[DFT (PBEsol)] cubic UAuCu₄ (#216) (remark: not the ground state): cell length a = 7.020 angstrom; vs expt.: a = 7.079 Å (AuBe5 type, annealed 8 days at 727 C, X-ray diffraction)
[r2SCAN meta-GGA] tetragonal Cs₂BiCl₅ (#107): cell length a = 7.958 angstrom, lattice parameter c = 9.339 angstrom
[r2SCAN meta-GGA] tetragonal Mg₂PdH₄ (#139): cell length a = 3.124 angstrom, lattice parameter c = 12.98 angstrom, crystal density = 4.171 g/cm3, average nearest-neighbor distance ⟨d_NN⟩ = 1.826 angstrom, mean bond length at the Pd site for 2-fold coordination = 1.624 angstrom
[DFT (PBEsol)] orthorhombic GdCoSi₃ (#42): cell length a = 5.696 angstrom, lattice parameter b = 5.699 angstrom, lattice parameter c = 9.465 angstrom, crystal density = 6.495 g/cm3, average nearest-neighbor distance ⟨d_NN⟩ = 2.355 angstrom, average nearest-neighbor distance for silicon atoms = 2.217 angstrom
[r2SCAN meta-GGA] rhombohedral BaLaTe₂ (#166), point defect Se(Te), substituted fraction x = 1/14: cell length a = 4.706 angstrom, lattice parameter c = 23.69 angstrom, average distance from the dopant site to its 6 nearest neighbors = 3.250 angstrom, volumetric strain based on volume per atom = -1.237 %
[r2SCAN meta-GGA] cubic Ca₂AuGa (#225): cell length a = 7.251 angstrom
[r2SCAN meta-GGA] BaPtAl2 (R3m): cell length a = 4.383 angstrom, lattice parameter c = 18.39 angstrom
[r2SCAN meta-GGA] triclinic CuFeBr₃I (#1): cell length a = 5.849 angstrom, lattice parameter b = 5.959 angstrom, lattice parameter c = 6.783 angstrom
[r2SCAN meta-GGA] Ga4NP2As (P3m1): cell length a = 3.735 angstrom, lattice parameter c = 12.28 angstrom
[DFT (PBEsol)] cubic PuCo₂ (#227), point defect Pd(Co), substituted fraction x = 1/16 (remark: doubtful): cell length a = 6.978 angstrom, average distance from the dopant site to its 6 nearest neighbors = 2.534 angstrom, volumetric strain based on volume per atom = 2.473 %
[r2SCAN meta-GGA] monoclinic K₂Li₂RhO₄ (#12): cell length a = 11.66 angstrom, lattice parameter b = 3.232 angstrom, lattice parameter c = 5.962 angstrom, interaxial angle β in the conventional cell = 108.7 degrees
[r2SCAN meta-GGA] orthorhombic Ca₂PF (#59): cell length a = 3.889 angstrom, lattice parameter b = 4.287 angstrom, lattice parameter c = 10.22 angstrom, crystal density = 2.535 g/cm3, average nearest-neighbor distance ⟨d_NN⟩ = 2.616 angstrom, shortest interatomic distance d_min = 2.318 angstrom
[r2SCAN meta-GGA] Hg3STe2 (Imm2): cell length a = 4.508 angstrom, lattice parameter b = 13.54 angstrom, lattice parameter c = 6.309 angstrom, crystal density = 7.667 g/cm3, average nearest-neighbor distance ⟨d_NN⟩ = 2.662 angstrom, shortest interatomic distance d_min = 2.560 angstrom
[r2SCAN meta-GGA] β1-trinickel silicide, point defect Ir(Ni), substituted fraction x = 1/24: cell length a = 3.483 angstrom, average distance from the dopant site to its 12 nearest neighbors = 2.511 angstrom, volumetric strain based on volume per atom = 1.646 %
[r2SCAN meta-GGA] V3Rh5 (Amm2): cell length a = 4.290 angstrom, lattice parameter b = 5.396 angstrom, lattice parameter c = 9.274 angstrom; vs expt.: a = 4.32, b = 5.42, c = 9.276 Å (on the paper's own axes)
[r2SCAN meta-GGA] 211 MAX phase Ti₂AlC, point defect Mg(Ti), substituted fraction x = 1/16: cell length a = 3.060 angstrom, lattice parameter c = 13.79 angstrom, average distance from the dopant site to its 3 nearest neighbors = 2.236 angstrom, volumetric strain based on volume per atom = 0.861 %
[r2SCAN meta-GGA] TaNb2N3 (P21/m): cell length a = 2.962 angstrom, lattice parameter b = 5.598 angstrom, lattice parameter c = 7.849 angstrom
[r2SCAN meta-GGA] alpha-V2O5 (Pmmn), Mg substituting for V, 1 in 8: cell length a = 3.545 angstrom, lattice parameter b = 11.65 angstrom, lattice parameter c = 4.420 angstrom, average distance from the dopant site to its 5 nearest neighbors = 1.993 angstrom, volumetric strain based on volume per atom = 2.313 %
[HSE06 hybrid DFT] Sr2LuNbO6 (P21/c): cell length a = 5.766 angstrom, lattice parameter b = 5.826 angstrom, lattice parameter c = 9.994 angstrom, crystal density = 6.516 g/cm3, average nearest-neighbor distance ⟨d_NN⟩ = 2.114 angstrom, interaxial angle β in the conventional cell = 125.1 degrees; vs expt.: a = 5.781, b = 5.81 Å (powder, synchrotron X-ray diffraction, on the paper's own axes)
[rev-vdW-DF2] orthorhombic As₅P (#39): cell length a = 13.19 angstrom, lattice parameter b = 3.686 angstrom, lattice parameter c = 10.96 angstrom
[r2SCAN meta-GGA] trigonal TiWP₂ (#164), point defect Mo(W), substituted fraction x = 1/9: cell length a = 3.237 angstrom, lattice parameter c = 6.495 angstrom, average distance from the dopant site to its 6 nearest neighbors = 2.471 angstrom, volumetric strain based on volume per atom = 0.035 %
[r2SCAN meta-GGA] gamma-Ag₉In₄: cell length a = 9.932 angstrom; vs expt.: a = 9.922 Å (Al4Cu9 type)
[r2SCAN meta-GGA] NbVFe2 (P4/mmm), Ta substituting for V, 1 in 8 (remark: doubtful): cell length a = 2.982 angstrom, lattice parameter c = 6.209 angstrom, average distance from the dopant site to its 8 nearest neighbors = 2.588 angstrom, volumetric strain based on volume per atom = 0.972 %
[r2SCAN meta-GGA] rhombohedral Zr₂TiVC₄ (#160): cell length a = 3.178 angstrom, lattice parameter c = 30.91 angstrom